[HSE] Mo5 Ta1 (P2/m): mean atomic volume = 15.8 Å^3/atom
[HSE06+D3(BJ)] MgHg2Cl6 (C2/m): theoretical band gap = 3.61 eV
[WC] Bi2 Ca1 Mn2 (P-3m1) (remark: not the ground state): density of electronic states g(E) within roughly 0.2 eV on either side of the Fermi level = 0.826 states/eV per atom, degree of spin polarisation around EF = -56.30 %, max. atomic spin moment ms = 4.260 μ_B [experiment: ordered moment 3.85 μB (trigonal CaAl2Si2-type, for Mn, neutron diffraction)]
[r²SCAN+D3(BJ)] Cs1 Na2 O4 Sb1 (I-42m) (remark: doubtful): harmonic average of the effective mass of holes over crystal directions = 1.763 mₑ
[r²SCAN] 2H-AlP, +2% biaxial strain in the (0001) plane: lattice parameter a = 3.939 Å, c lattice constant = 6.289 Å, ρ = 2.277 g/cm^3, average nearest-neighbor distance = 2.382 Å, minimum distance from Al to its nearest neighbors = 2.382 Å, d_max from Al to its first coordination shell = 2.399 Å [experiment: unstrained AlP (cubic, F-43m): density 2.4 g/cm³ (300 K)]
[HSE] Al1 Mn1 S2 Sc1 Se2 (P1): magnetization M = 0.71 Bohr magnetons per atom
[r²SCAN] CaLa2InN (P4/mmm), on the lattice of SrLa2InN (remark: doubtful): phonon-limited basal-plane resistivity at 300 K = 100.3 μΩ·cm, phonon-limited electrical resistivity ρc at 300 K = 93.90 μΩ·cm, λep = 0.339, 300 K electron mean free path = 5.842 nm
[r²SCAN] Ag1 V1 Zr1 (P4/nmm), at 7.5 GPa: lattice parameter a = 3.034 Å, c lattice constant = 10.98 Å, ρ = 8.218 g/cm^3, average nearest-neighbor distance = 2.709 Å, minimum distance from Zr to its nearest neighbors = 2.827 Å, d_max from Zr to its first coordination shell = 3.104 Å
[MS-PBEl] Cu1 Ga3 Sr2 (P-6m2): mean atomic volume = 25.4 Å^3/atom
[GGA-PBEsol] C1 Ta1 (Cmcm), on the lattice of TaB (remark: without LO-TO splitting): highest phonon wavenumber at q = 0 (without LO–TO splitting) = 571 cm⁻¹
[AM05] O4 Pb1 Zr1 (I-4m2) (remark: doubtful: it includes the strain energy of another functional's geometry): PbO2–ZrO2 mixing energy (I41/amd endmembers as reference) = 23.75 meV atom⁻¹
[HSE] C1 Ge1 (P-6m2), -3% biaxial strain in the (0001) plane: theoretical minimum vertical band gap = 3.084 eV